DFT results

Crystal	Space group	Case	Method	Remark	Result	observed
HfMoSe5	I4mm	under an applied pressure of 2 GPa	DFT (PBEsol)	-	lattice constant a 6.719 Å; lattice constant c 11.68 Å; density 4.216 g/cm³; mean distance to the nearest neighbour 2.367 Å; shortest distance from Se to its first shell of neighbours 2.299 Å; longest distance from Se to its first shell of neighbours 2.494 Å	-
4H-elemental silver	P63/mmc	-	revPBE	-	volume 18.4 Å³/atom	volume = 18.04 Å³/atom (diffraction)
Zn5Ge3O8	Cm	on the lattice of Sn5Ge3O8	rVV10	-	density of states within about 0.4 eV of the Fermi level 0.160 states/eV per atom	-
B2 AuZn	-	-	DFT-LDA	-	bulk modulus 158 GPa	bulk modulus = 122 GPa (neutron scattering in a pressure cell)
Mg2HgSeTe2	P3m1	-	PW91	-	calculated band gap 0.64 eV	-
ThSbTe	P4/nmm	-	optB88-vdW	-	density of states within about 0.2 eV of the Fermi level 0.496 states/eV per atom	-
Ca2CdH6	I4/mmm	at the lattice parameters of Ca2HgH6	r2SCAN meta-GGA	-	calculated smallest direct gap 1.576 eV	-
KNaGeF6	F-43m	-0.5% (001) biaxial strain	DFT (PBEsol)	-	calculated smallest direct gap 5.973 eV	-
LuGaYN3	Imm2	-	RPBE	-	hole mass (harmonic mean over directions) 0.392 m_e	-
V2CrTa3C6	C2/m	-	PET-OMat-S (machine-learned potential)	-	volume 10.2 Å³/atom	-
HfMoTiN3	Imm2	-	PET-OMat-S (machine-learned potential)	-	formation energy -1.29 eV/atom	-
CuGaC2O6	R-3	-	DFT (PBEsol)	-	lowest optical phonon at the zone centre (negative if imaginary) 93.71 cm⁻¹	-
Ba2CoMnO5	Ima2	-	r2SCAN meta-GGA	-	magnetic moment 0.00 μB/atom	-
Rb2Zn3GeAs4	C222	+2% (001) biaxial strain	PET-MAD-S 1.6 (machine-learned potential)	-	energy relative to the unstrained cell 3.111 meV/atom; mean in-plane stress, positive in tension 0.944 GPa	-
SrAl2HfO6	R32	-	DFT (PBEsol)	-	electron effective mass 0.64 m_e	-
KLaZr2O6	P4/mmm	-	r2SCAN meta-GGA	doubtful: it includes the strain energy of another functional's geometry	formation energy -3.54 eV/atom	-